Simulation summary

Within r²SCAN+DMFT at 600 K with a fixed double counting, paramagnetic, Mn16Be8AlSi23 in P4mm, tetragonal (double counting: fixed, bands: r2scan, kelvin: 600) is found to have a gap in the paramagnetic DMFT spectral function of 0.0 eV, a DMFT mass enhancement of 1.26, a DMFT Sommerfeld coefficient Cel/T per formula unit of 45.8 mJ/(mol K²), a largest persistent on-site moment along one axis in the paramagnetic DMFT solution of 0.17 μ_B and a largest DMFT instantaneous local moment m_inst along the spin quantisation axis of 1.68 μ_B.
trimanganese silicide in Pm-3m, cubic (double counting: fixed, kelvin: 600) was studied in r²SCAN+DMFT at 600 K with a fixed double counting, paramagnetic, where its gap in the paramagnetic DMFT spectral function equals 0.0 eV and its largest DMFT instantaneous local moment m_inst along the spin quantisation axis equals 2.58 μ_B. Measurements on Mn3Si (Fm-3m) find a band gap of 0 eV (metallic, no gap).
A15 V3Pt in Pm-3n, cubic (double counting: fixed, bands: r2scan, kelvin: 600) was studied in r²SCAN+DMFT at 600 K with a fixed double counting, paramagnetic, where its gap in the paramagnetic DMFT spectral function equals 0.0 eV, its DMFT mass enhancement equals 1.30, its DMFT Sommerfeld coefficient Cel/T per formula unit equals 18.9 mJ/(mol K²), its largest persistent on-site moment along one axis in the paramagnetic DMFT solution equals 0.20 μ_B and its largest DMFT instantaneous local moment m_inst along the spin quantisation axis equals 1.85 μ_B. In experiments on V3Pt (Pm-3n), the band gap is 0 eV (a metal, no gap).
ZrTi3CrMn3Fe4 in R3m, rhombohedral (double counting: fixed, bands: pbesol, kelvin: 600) was studied in PBEsol+DMFT at 600 K with a fixed double counting, paramagnetic, where its gap in the paramagnetic DMFT spectral function equals 0.0 eV, its DMFT mass enhancement equals 1.97, its DMFT Sommerfeld coefficient Cel/T per formula unit equals 101.2 mJ/(mol K²), its largest persistent on-site moment along one axis in the paramagnetic DMFT solution equals 0.94 μ_B and its largest DMFT instantaneous local moment m_inst along the spin quantisation axis equals 2.24 μ_B.
NaMg5Ni2O8 in Immm, orthorhombic (double counting: fixed, bands: r2scan, kelvin: 600) was studied in r²SCAN+DMFT at 600 K with a fixed double counting, paramagnetic, where its gap in the paramagnetic DMFT spectral function equals 0.0 eV, its largest persistent on-site moment along one axis in the paramagnetic DMFT solution equals 1.82 μ_B and its largest DMFT instantaneous local moment m_inst along the spin quantisation axis equals 1.87 μ_B.
ErCrCoSi2 in P4/nmm, tetragonal was studied in PBEsol+DMFT at 600 K with a fixed double counting, paramagnetic (remark: 4f levels left out; 4f moments left out), where its gap in the paramagnetic DMFT spectral function equals 0.0 eV, its DMFT local moment μ_loc (instantaneous) equals 3.45 μ_B and its DMFT persistent local moment equals 3.08 μ_B.
Within r²SCAN+DMFT at 600 K with a fixed double counting, paramagnetic, Nb2Mn3Al in P63/mmc (double counting: fixed, bands: r2scan, kelvin: 600) is found to have a gap in the paramagnetic DMFT spectral function of 0.0 eV, a largest persistent on-site moment along one axis in the paramagnetic DMFT solution of 0.95 μ_B and a largest DMFT instantaneous local moment m_inst along the spin quantisation axis of 2.21 μ_B.
Within r²SCAN+DMFT at 600 K with U = 4.2 eV and a fixed double counting, paramagnetic, NbV2Pd9 in I4/mmm, tetragonal (u: 4.2, double counting: fixed, bands: r2scan, kelvin: 600) is found to have a gap in the paramagnetic DMFT spectral function of 0.0 eV, a largest persistent on-site moment along one axis in the paramagnetic DMFT solution of 1.03 μ_B and a largest DMFT instantaneous local moment m_inst along the spin quantisation axis of 2.17 μ_B.
Within PBEsol+DMFT at 600 K, paramagnetic, MnNb12O11 in I4/mmm, tetragonal (double counting: following, bands: pbesol, kelvin: 600) is found to have a gap in the paramagnetic DMFT spectral function of 0.0 eV, a DMFT persistent local moment of 1.08 μ_B and a DMFT local moment μ_loc (instantaneous) of 1.92 μ_B.
Cr3Fe3Si2P in P-62m, hexagonal (double counting: fixed, bands: r2scan, kelvin: 600) was studied in r²SCAN+DMFT at 600 K with a fixed double counting, paramagnetic, where its gap in the paramagnetic DMFT spectral function equals 0.0 eV, its DMFT persistent local moment equals 1.53 μ_B and its DMFT local moment μ_loc (instantaneous) equals 2.42 μ_B.
Mg2V3Mo6N12 in P-31m, trigonal (double counting: fixed, bands: r2scan, kelvin: 600) was studied in r²SCAN+DMFT at 600 K with a fixed double counting, paramagnetic, where its gap in the paramagnetic DMFT spectral function equals 0.0 eV.
NbFeC in P4/nmm, tetragonal (double counting: fixed, bands: pbesol, kelvin: 600) was studied in PBEsol+DMFT at 600 K with a fixed double counting, paramagnetic, where its gap in the paramagnetic DMFT spectral function equals 0.0 eV, its largest persistent on-site moment along one axis in the paramagnetic DMFT solution equals 1.85 μ_B and its largest DMFT instantaneous local moment m_inst along the spin quantisation axis equals 2.39 μ_B.
Within PBEsol+DMFT at 600 K with a fixed double counting, paramagnetic, TcOs2Sb6 in Pnnm, orthorhombic (double counting: fixed, kelvin: 600) is found to have a gap in the paramagnetic DMFT spectral function of 0.0 eV, a DMFT mass enhancement of 1.40, a DMFT Sommerfeld coefficient Cel/T per formula unit of 32.8 mJ/(mol K²), a largest persistent on-site moment along one axis in the paramagnetic DMFT solution of 0.70 μ_B and a largest DMFT instantaneous local moment m_inst along the spin quantisation axis of 1.74 μ_B.
Within PBEsol+DMFT at 600 K with a fixed double counting, paramagnetic, Co2TiIn in Fm-3m, cubic (double counting: fixed, bands: pbesol, kelvin: 600) is found to have a gap in the paramagnetic DMFT spectral function of 0.0 eV, a DMFT mass enhancement of 1.99, a DMFT Sommerfeld coefficient Cel/T per formula unit of 30.0 mJ/(mol K²), a largest persistent on-site moment along one axis in the paramagnetic DMFT solution of 0.49 μ_B and a largest DMFT instantaneous local moment m_inst along the spin quantisation axis of 1.60 μ_B.
Within r²SCAN+DMFT at 600 K with a fixed double counting, paramagnetic, Mn3GaC in Pm-3m, cubic (double counting: fixed, bands: r2scan, kelvin: 600) is found to have a gap in the paramagnetic DMFT spectral function of 0.0 eV, a DMFT persistent local moment of 2.11 μ_B and a DMFT local moment μ_loc (instantaneous) of 2.76 μ_B.
Within PBEsol+DMFT at 600 K, paramagnetic, LiCoN in Pnma, orthorhombic (double counting: following, bands: pbesol, kelvin: 600) is found to have a gap in the paramagnetic DMFT spectral function of 0.0 eV, a DMFT mass enhancement of 1.45, a DMFT Sommerfeld coefficient Cel/T per formula unit of 6.4 mJ/(mol K²), a largest persistent on-site moment along one axis in the paramagnetic DMFT solution of 0.28 μ_B and a largest DMFT instantaneous local moment m_inst along the spin quantisation axis of 1.60 μ_B.
Within r²SCAN+DMFT at 600 K with a fixed double counting, paramagnetic, Ti4MnAl3 in P4/mmm (double counting: fixed, bands: r2scan, kelvin: 600) is found to have a gap in the paramagnetic DMFT spectral function of 0.0 eV, a largest persistent on-site moment along one axis in the paramagnetic DMFT solution of 1.41 μ_B and a largest DMFT instantaneous local moment m_inst along the spin quantisation axis of 2.36 μ_B.
Within r²SCAN+DMFT at 600 K with a fixed double counting, paramagnetic, Zr2Fe2Sn in P4/mbm, tetragonal (double counting: fixed, bands: r2scan, kelvin: 600) is found to have a gap in the paramagnetic DMFT spectral function of 0.0 eV.
MnFeGe in P-3m1, trigonal (double counting: fixed, kelvin: 600) was studied in r²SCAN+DMFT at 600 K with a fixed double counting, paramagnetic, where its gap in the paramagnetic DMFT spectral function equals 0.0 eV, its largest persistent on-site moment along one axis in the paramagnetic DMFT solution equals 3.08 μ_B and its largest DMFT instantaneous local moment m_inst along the spin quantisation axis equals 3.34 μ_B.
Within PBEsol+DMFT at 600 K with a fixed double counting, paramagnetic, LaCo2Cu3 in P6/mmm, hexagonal (double counting: fixed, bands: pbesol, kelvin: 600) is found to have a gap in the paramagnetic DMFT spectral function of 0.0 eV, a DMFT mass enhancement of 2.39, a DMFT Sommerfeld coefficient Cel/T per formula unit of 74.1 mJ/(mol K²), a largest persistent on-site moment along one axis in the paramagnetic DMFT solution of 0.80 μ_B and a largest DMFT instantaneous local moment m_inst along the spin quantisation axis of 1.59 μ_B.
CsCl-type VMn was studied in PBEsol+DMFT at 600 K with a fixed double counting, paramagnetic, where its gap in the paramagnetic DMFT spectral function equals 0.0 eV, its DMFT mass enhancement equals 1.33, its DMFT Sommerfeld coefficient Cel/T per formula unit equals 2.6 mJ/(mol K²), its largest DMFT instantaneous local moment m_inst along the spin quantisation axis equals 1.98 μ_B and its largest persistent on-site moment along one axis in the paramagnetic DMFT solution equals 0.19 μ_B.
Within PBEsol+DMFT at 600 K with a fixed double counting, paramagnetic, NbFeB2 in Pnma (double counting: fixed, bands: pbesol, kelvin: 600) is found to have a gap in the paramagnetic DMFT spectral function of 0.0 eV, a DMFT mass enhancement of 1.87, a DMFT Sommerfeld coefficient Cel/T per formula unit of 15.7 mJ/(mol K²), a largest persistent on-site moment along one axis in the paramagnetic DMFT solution of 0.66 μ_B and a largest DMFT instantaneous local moment m_inst along the spin quantisation axis of 1.82 μ_B.
ScTi4Mn2 in I4/mmm, tetragonal (double counting: fixed, bands: r2scan, kelvin: 600) was studied in r²SCAN+DMFT at 600 K with a fixed double counting, paramagnetic, where its gap in the paramagnetic DMFT spectral function equals 0.0 eV, its DMFT mass enhancement equals 1.28, its DMFT Sommerfeld coefficient Cel/T per formula unit equals 27.4 mJ/(mol K²), its largest persistent on-site moment along one axis in the paramagnetic DMFT solution equals 0.36 μ_B and its largest DMFT instantaneous local moment m_inst along the spin quantisation axis equals 1.86 μ_B.
Within r²SCAN+DMFT at 600 K with a fixed double counting, paramagnetic, Lu12Mo4Fe18CoAl in P-3m1, trigonal (double counting: fixed, bands: r2scan, kelvin: 600) is found to have a gap in the paramagnetic DMFT spectral function of 0.0 eV, a largest persistent on-site moment along one axis in the paramagnetic DMFT solution of 1.07 μ_B and a largest DMFT instantaneous local moment m_inst along the spin quantisation axis of 2.07 μ_B.
Nb4Mn3Ge in I4/mmm (double counting: fixed, bands: r2scan, kelvin: 600) was studied in r²SCAN+DMFT at 600 K with a fixed double counting, paramagnetic, where its gap in the paramagnetic DMFT spectral function equals 0.0 eV, its largest persistent on-site moment along one axis in the paramagnetic DMFT solution equals 2.50 μ_B and its largest DMFT instantaneous local moment m_inst along the spin quantisation axis equals 2.98 μ_B.
Cr2FeP3 in Pnma (double counting: fixed, bands: pbesol, kelvin: 600) was studied in PBEsol+DMFT at 600 K with a fixed double counting, paramagnetic, where its gap in the paramagnetic DMFT spectral function equals 0.0 eV, its DMFT mass enhancement equals 1.52, its DMFT Sommerfeld coefficient Cel/T per formula unit equals 17.5 mJ/(mol K²), its largest persistent on-site moment along one axis in the paramagnetic DMFT solution equals 0.47 μ_B and its largest DMFT instantaneous local moment m_inst along the spin quantisation axis equals 1.98 μ_B.
YVNi in P4/nmm (double counting: fixed, bands: pbesol, kelvin: 600) was studied in PBEsol+DMFT at 600 K with a fixed double counting, paramagnetic, where its gap in the paramagnetic DMFT spectral function equals 0.0 eV, its DMFT mass enhancement equals 1.40, its DMFT Sommerfeld coefficient Cel/T per formula unit equals 14.8 mJ/(mol K²), its largest persistent on-site moment along one axis in the paramagnetic DMFT solution equals 0.60 μ_B and its largest DMFT instantaneous local moment m_inst along the spin quantisation axis equals 2.06 μ_B.
Within r²SCAN+DMFT at 600 K with a fixed double counting, paramagnetic, TaCr2C2P in P6_3/mmc, hexagonal (double counting: fixed, bands: r2scan, kelvin: 600) is found to have a gap in the paramagnetic DMFT spectral function of 0.0 eV, a largest persistent on-site moment along one axis in the paramagnetic DMFT solution of 0.95 μ_B and a largest DMFT instantaneous local moment m_inst along the spin quantisation axis of 2.14 μ_B.
Within PBEsol+DMFT at 600 K with a fixed double counting, paramagnetic, Sc4FePd3Sb4 in P-43m (double counting: fixed, bands: pbesol, kelvin: 600) is found to have a gap in the paramagnetic DMFT spectral function of 0.0 eV, a DMFT mass enhancement of 3.72, a DMFT Sommerfeld coefficient Cel/T per formula unit of 91.5 mJ/(mol K²), a largest persistent on-site moment along one axis in the paramagnetic DMFT solution of 1.65 μ_B and a largest DMFT instantaneous local moment m_inst along the spin quantisation axis of 2.12 μ_B.
Within PBEsol+DMFT at 300 K with a fixed double counting, paramagnetic, Co4PdS5 in I-4, tetragonal (double counting: fixed, bands: pbesol, kelvin: 300) is found to have a gap in the paramagnetic DMFT spectral function of 0.0 eV, a DMFT mass enhancement of 2.18, a DMFT Sommerfeld coefficient Cel/T per formula unit of 71.1 mJ/(mol K²), a largest persistent on-site moment along one axis in the paramagnetic DMFT solution of 0.60 μ_B and a largest DMFT instantaneous local moment m_inst along the spin quantisation axis of 1.73 μ_B.
Within r²SCAN+DMFT at 600 K with a fixed double counting, paramagnetic, FeNiAs2 in P2_1/m, monoclinic (double counting: fixed, bands: r2scan, kelvin: 600) is found to have a gap in the paramagnetic DMFT spectral function of 0.0 eV, a largest persistent on-site moment along one axis in the paramagnetic DMFT solution of 0.60 μ_B and a largest DMFT instantaneous local moment m_inst along the spin quantisation axis of 1.82 μ_B.
AgNiO3 in R-3, rhombohedral (double counting: following, bands: r2scan, kelvin: 600) was studied in r²SCAN+DMFT at 600 K, paramagnetic, where its gap in the paramagnetic DMFT spectral function equals 0.0 eV, its DMFT mass enhancement equals 1.11, its DMFT Sommerfeld coefficient Cel/T per formula unit equals 9.8 mJ/(mol K²), its largest persistent on-site moment along one axis in the paramagnetic DMFT solution equals 0.08 μ_B and its largest DMFT instantaneous local moment m_inst along the spin quantisation axis equals 1.24 μ_B.